With HISS, we obtain for a (110) slab of Nb2FePd intermetallic [P4/mmm, no. 123] (d_slab = 7.9 Å) a near-Fermi-level density of states (DOS, window half-width ≈ 0.2 eV) of 0.572 states/eV per atom.

Calculations on Hg substituting for Al in nickel(II) aluminate [I4_1/amd, no. 141] (1 of 8 replaced) with PBEsol+DMFT yield a largest persistent d-electron local moment in the paramagnet of 1.906 Bohr magnetons and a highest instantaneous on-site magnetic moment of the d electrons of 1.933 Bohr magnetons.

Calculations on FeOsIn6 intermetallic [Pmn2_1, no. 31] with r²SCAN yield a formation energy per atom of 0.03 eV atom⁻¹.

Calculations on MgCdZn2O4 (magnesium cadmium zinc oxide) [I-4m2, no. 119] with PBEsol (remark: without LO-TO splitting) yield an ω_max(Γ) of 502 1/cm.

Calculations on Cd substituting for Mg in Mg2AuZn3 intermetallic [R-3m, no. 166] (1 of 8 replaced) with optPBE-vdW (remark: doubtful: it includes the strain energy of another functional's geometry) yield a substitution energy E_sub of 0.49 eV.

Calculations on BaSb3 (barium antimonide) [C2/m, no. 12] with r²SCAN yield an a-axis length of 10.92 Å, a lattice parameter b of 8.647 Å and a unit-cell edge length c of 6.568 Å.

Calculations on Pd4CuSn intermetallic [C2/m, no. 12] with PBEsol yield a wavenumber of the lowest-lying optical phonon at the Brillouin zone centre (negative if imaginary) of 77.08 1/cm.

With r²SCAN+D3(BJ), we obtain for the neutral S vacancy (site 5 of 5) in Zn7S5SeTe [R3m, no. 160] (42-atom simulation cell) a calculated largest Eg near the Fermi energy of 0.599 eV and a calculated energy gap between occupied and unoccupied states of 0.599 eV.

Calculations on La substituting for Sr in ordered Ba0.5Sr0.5Al2 [F-43m, no. 216] (1 of 4 replaced) with WC (remark: doubtful: it includes the strain energy of another functional's geometry) yield a substitution energy E_sub of -0.69 eV.

Calculations on the neutral Mn vacancy in a sheet of RhMn3Te8 (rhodium manganese telluride) (36-atom simulation cell) with HSE06 yield a workfunction of 4.96 eV.

With LDA, we obtain for a (100) slab of PtAg3 intermetallic [I4/mmm, no. 139] (d_slab = 8.1 Å) (remark: doubtful: it includes the strain energy of another functional's geometry) a surface formation energy of 1.53 J m⁻².

With PBEsol, we obtain for ordered ZnSe0.5Te0.5(010) surface [Cm, no. 8] (d_slab = 8.3 Å) a surface formation energy of 0.34 J m⁻².

With r²SCAN+rVV10, we obtain for RuNiSi (ruthenium nickel silicide) [P3m1, no. 156] a near-Fermi-level density of states (DOS, window half-width ≈ 0.4 eV) of 0.562 states/eV per atom.

Calculations on Pd12Al3Cd intermetallic [Im-3m, no. 229] with PBEsol yield an average volume per atom of 14.6 Å3/atom.

Calculations on PtAuAgZn intermetallic [P4mm, no. 99] with HSE06 (remark: doubtful: it includes the strain energy of another functional's geometry) yield a formation energy per atom of -0.30 eV atom⁻¹.

With rev-vdW-DF2, we obtain for a neutral Sr vacancy in SrMoNiP2 [I-4m2] (25-atom cell, from the pure elements) (remark: doubtful: it includes the strain energy of another functional's geometry) a formation energy of 2.97 eV.

Calculations on RhPtCoAl3 intermetallic [P4mm, no. 99] with PBEsol yield a near-Fermi-level density of states (DOS, window half-width ≈ 0.4 eV) of 0.448 states/eV per atom, a spin polarization near the Fermi level of 6.88 % and a maximum atom-resolved spin moment of 0.631 Bohr magnetons.

Calculations on a (11-20) slab of CoCu3 intermetallic [P-6m2, no. 187] (d_slab = 7.5 Å) with r²SCAN yield a near-Fermi-level density of states (DOS, window half-width ≈ 0.2 eV) of 0.484 states/eV per atom and a maximum atom-resolved spin moment of 2.065 Bohr magnetons.

Calculations on Fe substituting for Ir in half-Heusler ZrIrAs [F-43m] (1 in 8) with PBEsol (remark: doubtful: the moment doesn't fit the electron count, so bands are partly filled on this k-mesh) yield a net spin magnetic moment per cell of 0.624 Bohr magnetons and a maximum atom-resolved spin moment of 0.439 Bohr magnetons.

Calculations on CaAgO2 (calcium silver oxide) [C2/m, no. 12] with PBEsol yield an average volume per atom of 13.2 Å3/atom.

Calculations on Cu2GaAsSe4(100) surface [I-42m, no. 121] (d_slab = 14.2 Å) with PBEsol yield a workfunction of 4.55 eV.

Calculations on a (100) slab of TiTa intermetallic [P4/nmm, no. 129] (d_slab = 4.9 Å) with PBEsol yield a surface formation energy of 2.16 J m⁻².

With HSE06, we obtain for Zn substituting for Ge in GST-124 [R3m, no. 160] (1 of 4 replaced) a calculated largest Eg near the Fermi energy of 0.675 eV and a calculated energy gap between occupied and unoccupied states of 0.675 eV.

Calculations on P substituting for S (site 5 of 7) in Cd5Zn3S7Se [P3m1, no. 156] (1 of 21 replaced) with r²SCAN yield an a-axis length of 4.024 Å, a unit-cell edge length c of 26.82 Å, a doped-site bond distance d_avg, averaged over the 4 nearest neighbours of 2.397 Å and a change in cell volume per atom of -0.130 %.

Calculations on iridium monoboride(11-20) surface [P-6m2, no. 187] (d_slab = 7.5 Å) with optB86b-vdW yield a workfunction of 5.56 eV.

Measurements on undoped NiCl2 (R-3m) find a band gap of 4.7 eV (single crystal, 100 K, photoconductivity). Calculations on S substituting for Cl (site 2 of 2) in nickelous chloride [P6_3mc, no. 186] (1 of 16 replaced) with MGGAC yield a calculated largest Eg near the Fermi energy of 1.595 eV and a calculated energy gap between occupied and unoccupied states of 0.000 eV.

Calculations on BaRhPdBi2 [P-1] with r²SCAN yield a near-Fermi-level density of states (DOS, window half-width ≈ 0.4 eV) of 0.571 states/eV per atom.

With MGGAC, we obtain for YFe2BSi [I4mm] a near-Fermi-level density of states (DOS, window half-width ≈ 0.2 eV) of 0.528 states/eV per atom, a spin polarization near the Fermi level of 36.97 % and a maximum atom-resolved spin moment of 2.338 Bohr magnetons.

Calculations on ZnGa2Se2S2 [P-42m] with SevenNet-l3i5 (machine-learned potential) yield a formation energy per atom of -0.67 eV atom⁻¹.

With r²SCAN+rVV10, we obtain for the (11-20) surface of BaLaNO [R3m] (9.4 Å film) an ionization energy of 2.27 eV.

With DD-r²SCANH, we obtain for P substituting for N in ThCdNAs [R-3m, no. 166] (1 of 8 replaced) a calculated largest Eg near the Fermi energy of 1.267 eV and a calculated energy gap between occupied and unoccupied states of 1.267 eV.

Calculations on a sheet of Sb3AsS6 [P21/m] (2 layers) with HSEsol yield an EA of 4.66 eV.